Within GGA-PBE, alpha-AlH3 is found to have a theoretical min. direct gap of 2.148 eV. Experiment gives AlH3 (R-3c) an optical gap of 3.72 eV (powder, UV-vis diffuse reflectance absorption edge).
Within GGA-PBEsol, cubic KNa3O2 (Pn-3m, cubic) is found to have an average volume per atom of 16.3 A^3/atom.